Formula; Space group; System; Method; Remark; Result; experiment
PbCO2Cl; C2/m, monoclinic; -; PBEsol; -; static permittivity 30.8; -
In2GaP2As; I-4m2, tetragonal; biaxially strained by -1.5% in the (001) plane; BEEF-vdW; -; volume 25.4 Å³/atom; -
TaWTi2C4; R3m; -; vdW-DF3-opt1; -; density of states within about 0.2 eV of the Fermi level 0.348 states/eV per atom; -
ordered Ba0.125Sr0.875Si2; Pm, monoclinic; -; PBEsol; -; energy of formation -0.36 eV/atom; -
SrCa2Cd; P4mm, tetragonal; -; r2SCAN; -; "density of states within about 0.2 eV of the Fermi level 0.944 states/eV per atom; Drude plasma energy (mean over directions) 3.971 eV; Drude plasma energy (in the basal plane) 3.917 eV; Drude plasma energy (along c) 4.077 eV; resistivity times mean free path, ρλ (mean over directions) 18.05 10⁻¹⁶ Ω m²; resistivity times mean free path, ρλ (in the basal plane) 18.69 10⁻¹⁶ Ω m²"; -
Pt5AlSn; P4/mmm; -; HSE06; -; calculated band gap 0.00 eV; -
Rb2Mg2SbBi; P4mm, tetragonal; -; PBEsol; doubtful; static permittivity 13.5; -
ordered Cs0.5Rb0.5Au; P4/mmm, tetragonal; -; PET-OMAD-S (machine-learned potential); -; lowest optical phonon at the zone centre (negative if imaginary) 34.43 cm⁻¹; -
GaPSSe3; P1, triclinic; -; vdW-DF3-opt1; -; mean electron mass 0.64 m_e; -
ZrTaSi; I4/mmm, tetragonal; -; GAM; -; volume 17.5 Å³/atom; -
Ti4MoCo3; P4/mmm, tetragonal; -; EAM (force field); -; lowest optical phonon at the zone centre (negative if imaginary) 92.31 cm⁻¹; -
Sr2GeAl7; P-4m2, tetragonal; -; SevenNet-0 (machine-learned potential); -; bulk modulus 50 GPa; -
SrGa5; P6/mmm; -; HSE06; doubtful: it includes the strain energy of another functional's geometry; energy of formation -0.25 eV/atom; -
Cu2CdSiSe3Te; Cm, monoclinic; -; PBEsol; -; energy of formation -0.29 eV/atom; -
2H-NbS2; P63/mmc; +2.4% biaxial strain in the (0001) plane; GFN1-xTB (tight binding); "doubtful: it relaxed to a cell whose proportions differ from the given one's by over 8%; without LO-TO splitting"; top optical phonon 324 cm-1; unstrained NbS2 (3-layer polytype, R3m): highest zone-centre phonon 450 cm⁻¹ (Raman spectroscopy)
Na2Tl2Se5S; Cm; -; PBEsol; -; mean electron mass 0.27 m_e; -
tetragonal Heusler FeRh2Sn; -; -; PBEsol; not the ground state; "density of states within about 0.4 eV of the Fermi level 1.212 states/eV per atom; highest zone-centre vibration of the computed cell 233.2 cm⁻¹; largest spin moment on one atom 3.059 μB"; -
KNa2Au3P2; R-3m; +4.5% shear strain between [1-100] and [0001]; HSE06; without LO-TO splitting; top optical phonon 360 cm-1; -
Ta2CoAl3; R-3m, rhombohedral; -; PBEsol; -; "elastic constant C33 351.2 GPa; elastic constant C44 123.1 GPa; Poisson's ratio (Hill average) 0.235; longitudinal speed of sound in a polycrystal 5.961 km/s; transverse speed of sound in a polycrystal 3.508 km/s; elastic Debye temperature 475.9 K"; -
Y4Te3S4; C2/m, monoclinic; -; LDA; -; calculated band gap 1.39 eV; -
CsLiHgSe2; I-4m2, tetragonal; -; rSCAN; -; energy of formation -1.05 eV/atom; -
RuRhPt4Al6; I4/mmm, tetragonal; -; r2SCAN; -; lowest optical phonon at the zone centre (negative if imaginary) 55.34 cm⁻¹; -
η-Mn3N2; I4/mmm; -2.4% uniaxial strain along [001], other dimensions held; PET-OMat-S (machine-learned potential); -; highest zone-centre vibration of the computed cell 594.3 cm⁻¹; -
Hf2ZrTa3Cu2; I4mm, tetragonal; -; r2SCAN+SOC; -; energy of formation 0.11 eV/atom; -
zinc-blende CdTe; F-43m; +4.5% uniaxial strain along [110]; r2SCAN; -; volume 35.7 Å³/atom; unstrained CdTe (F-43m): volume 34.01 Å³/atom (diffraction)
Ca2MgPd2; Immm; +2.4% biaxial strain in the (001) plane; mBEEF; -; volume 23.8 Å³/atom; -
InAlGa2Sb4; Amm2; -; LDA; -; "transverse speed of sound in a polycrystal 2.337 km/s; elastic Debye temperature 250.7 K"; -
InGa3Al2Sb6; Pmm2, orthorhombic; -; DD-r2SCANH; -; calculated smallest direct gap 0.886 eV; -
Pb3ZnTe4; C2/m, monoclinic; -; PBEsol; -; energy of formation -0.29 eV/atom; -
Ba2Cu; I4/mmm, tetragonal; lattice fixed to that of Ba2Ag; r2SCAN; -; "density of states within about 0.2 eV of the Fermi level 0.948 states/eV per atom; mean Fermi velocity 3.775 10⁵ m/s"; -
Ba2SrPbPt2O6; Cm, monoclinic; -; PBEsol; -; lowest optical phonon at the zone centre (negative if imaginary) 33.66 cm⁻¹; -
RbKHgSe; I-4m2, tetragonal; -; HSE06; -; calculated band gap 2.58 eV; -